First-principles data

## AlB2-type TaB2 in P6/mmm, -1% uniaxial strain along [11-20]
HSE results
mean atomic volume: 9.0 Å³ per atom
experimental value: unstrained TaB2 (P6/mmm): volume 8.98 Å³/atom (diffraction)

## tetragonal Y$_{3}$Ru$_{2}$Au in P4/mmm, +3% uniaxial strain along [100]
HSE results
computed energy gap: 0.00 eV

## VCuAs in P4/nmm
GGA-PBEsol results
mean atomic volume: 13.9 Å³ per atom

## orthorhombic Ba$_{2}$SrNa in Pmmm
GGA-PBEsol results
lowest zone-center optical phonon frequency (negative if imaginary): 21.99 cm-1
λ: 0.280
conduction-electron mean free path at 300 K: 6.698 nm

## Mn4Rh4Bi3Sb in P-43m
GGA-PBEsol results
mean atomic volume: 19.2 Å³ per atom

## tetragonal SrZn$_{2}$GaSi in I4mm, +0.8% uniaxial strain along [100]
HSE12s results
mean atomic volume: 20.1 Å³ per atom

## V3Cr4W5 in Imm2
BEEF-vdW results
density of electronic states g(E) within roughly 0.4 eV on either side of the Fermi level: 0.611 states/eV per atom
ΔH$_{mix}$ relative to VW$_{3}$ (Fm$\bar{3}$m) and VCr$_{3}$ (Fm$\bar{3}$m): 47.18 meV atom⁻¹

## tetragonal KLiS in P4/nmm, on the lattice of RbLiS
PBE0@PBE results
computed direct band gap: 4.543 eV

## triclinic TiSnS$_{2}$Se$_{2}$ in P1
vdW-DF-cx results
density of electronic states g(E) within roughly 0.4 eV on either side of the Fermi level: 0.290 states/eV per atom

## triclinic Ca$_{4}$Zn$_{3}$HgAs$_{4}$ in P1
SOGGA11 results
mean atomic volume: 25.0 Å³ per atom

## tetragonal TaCu$_{2}$ in I4/mmm
rev-vdW-DF2 results
computed energy gap: 0.00 eV

## cubic RuRhP in F$\bar{4}$3m
PET-OMAD-S (machine-learned potential) results
bulk elastic modulus: 212 GPa

## tetragonal Cs$_{2}$Cd$_{2}$F$_{4}$BrCl in I4mm, on the lattice of Rb2Cd2F4BrCl
r2SCAN+D4 results
lowest zone-center optical phonon frequency (negative if imaginary): 42.43 cm-1
average high-frequency dielectric constant: 2.649
direction-averaged n(0): 1.628
birefringence (n$_{e}$ − n$_{o}$): 0.027

## SrMgAsCl in R3m
HSE results
computed direct band gap: 2.314 eV

## trigonal Sn$_{4}$ZrS$_{9}$Te in P3m1
r2SCAN+D3(BJ) results
computed energy gap: 0.00 eV

## hexagonal Zr$_{4}$AuAlN$_{2}$ in P$\bar{6}$m2
r²SCAN results
mass density: 7.778 g/cm³
average nearest-neighbor distance ⟨d$_{NN}$⟩: 2.443 angstrom
a-axis lattice constant: 3.277 angstrom
unit cell dimension c: 14.16 angstrom
mean Al-site bond distance (CN = 12): 3.131 angstrom

## tetragonal Ca$_{2}$La$_{4}$Sn$_{2}$ON in I4/mmm
HSE results
heat of formation: -1.33 eV/atom

## orthorhombic Ca$_{2}$Mg$_{4}$PdPt$_{3}$ in Amm2
PET-OMat-S (machine-learned potential) results
heat of formation: -0.74 eV/atom

## hexagonal Pt$_{5}$In in P$\bar{6}$2m
r²SCAN results
c-axis resistivity–mean free path product: 10.64 10⁻¹⁶ Ω m²

## BaPdO3 in P63/mmc
r²SCAN results
remark: doubtful
hole eff. mass (directional harmonic avg.): 2.897 m_0

## IrPdCuGa in F-43m, +2% biaxial strain in the (001) plane
SOGGA results
lowest zone-center optical phonon frequency (negative if imaginary): 139.5 cm-1

## cubic ZrAuGa in F$\bar{4}$3m
PET-OMat-S (machine-learned potential) results
lowest zone-center optical phonon frequency (negative if imaginary): 160.2 cm-1

## tetragonal Cu$_{2}$CdSnTe$_{4}$ in I$\bar{4}$2m, -0.8% uniaxial strain along [001]
HSE results
mean atomic volume: 30.4 Å³ per atom

## tetragonal Ru$_{2}$Al$_{3}$ in I4/mmm, -4.5% biaxial strain in the (110) plane, other dimensions held
PET-MAD-S 1.6 (machine-learned potential) results
lowest zone-center optical phonon frequency (negative if imaginary): 156.5 cm-1